First-principles data

* Zr2NbBi (110) (P4/mmm, no. 123), d_slab = 10.4 Å: AM05 density of electronic states g(E) within roughly 0.2 eV on either side of the Fermi level 0.867 states/eV per atom
* TiTaSi (101) (P4/nmm, no. 129), d_slab = 9.6 Å: DFT-PBEsol work function 3.42 eV
* Hf2ZrNbN4 (R-3m, no. 166): MS-PBEl (remark: doubtful) density of electronic states g(E) within roughly 0.4 eV on either side of the Fermi level 0.343 states/eV per atom
* ordered SnS1.5Te0.5, neutral Sn vacancy (VSn) (next to 5 S and 1 Te) in a sheet, 36-site supercell: DFT-HSE06 (remark: doubtful) calculated largest energy gap near the Fermi level 0.872 eV
* InSn2, film, in (001) orientation,, roughly 7 Å in thickness, outermost Sn sites occupied by Sb: DFT-HSE06 calculated bandgap energy 0.00 eV
* ErNiC2 (Amm2, no. 38): PBEsol+SOC magnetization M 0.61 μB/atom
* NaMoF6 (001) (Fm-3m, no. 225), d_slab = 4.2 Å: DFT-PBEsol E_vac − E_VBM 5.22 eV
* vanadium dioxide (VO2) (C2/m, no. 12): MACE-MPA-0 (machine-learned potential) K0 150 GPa; vs experimental value: VO2 (monoclinic M1, P21/c): bulk modulus 194 GPa (single crystal, 300 K, single-crystal XRD equation of state)
* TaMo6 (100) (I4/mmm, no. 139), d_slab = 4.7 Å: HISS calculated bandgap energy 0.00 eV
* hcp erbium: DFT-HSE06 calculated bandgap energy 0.00 eV; vs experimental value: band gap 0 eV (a metal, no gap)
* WPt2Ge3 (010) (Pmc21, no. 26), d_slab = 9.3 Å: PET-OMAD-S (machine-learned potential) surface formation energy 2.09 J/m²
* ordered GeS0.375Se0.625 (P1, no. 1): r²SCAN+rVV10 unit-cell parameter a 4.508 Å, cell parameter along the b axis 7.462 Å, cell parameter along the c axis 11.43 Å